DFT results

When PdBrF in Pmmn is calculated with HSE, the calculated VBM–CBM gap is 1.71 eV.
We ran r²SCAN+U+rVV10 on Mn<sub>4</sub>Ti<sub>7</sub>O<sub>16</sub> in P-1 and found that its formation energy from the elements is -2.88 eV atom⁻¹.
When Co<sub>3</sub>TeO<sub>6</sub> in C2/c is calculated with r²SCAN+U, the magnetization M is 0.00 Bohr magnetons per atom.
We ran r²SCAN on PON in R32 and found that its formation energy from the elements is -1.23 eV atom⁻¹. When PON (alloy, I-42d) is measured, the formation enthalpy is -371.7 kJ/mol (298 K, high-temperature solution calorimetry in sodium molybdate melt).
When Sr<sub>2</sub>PtHfO<sub>6</sub> in I4/m is calculated with r²SCAN, the calculated VBM–CBM gap is 2.17 eV.
We ran r²SCAN on Zn<sub>2</sub>Ru<sub>5</sub>Se<sub>10</sub>S<sub>2</sub> in Pmn2<sub>1</sub> and found that its volume is 18.6 Å^3/atom.
When K<sub>3</sub>Ag<sub>2</sub>O<sub>4</sub> in C2/m is calculated with HSE, the formation energy from the elements is -0.68 eV atom⁻¹.
We ran GGA-PBE on LiMoON in P63mc and found that its formation energy from the elements is -1.37 eV atom⁻¹.
We ran r²SCAN on Ca3MgSi2O8 in P21/c and found that its ε(0) is 15.9.
When La<sub>2</sub>Pt<sub>4</sub>InPb in P-3m1 is calculated with r²SCAN, the D<sub>calc</sub> is 12.79 g cm⁻³, the energy relative to competing phases is 54 meV per atom, the E<sub>coh</sub> is 5.40 eV atom⁻¹ and the Fermi-level density of states is 0.45 per eV per atom.
We ran r²SCAN on Na<sub>2</sub>MgC<sub>4</sub> in P4<sub>2</sub>/nmc and found that its formation energy from the elements is 0.16 eV atom⁻¹.
We ran r²SCAN on NaSiON in Pca2<sub>1</sub> and found that its formation energy from the elements is -1.92 eV atom⁻¹.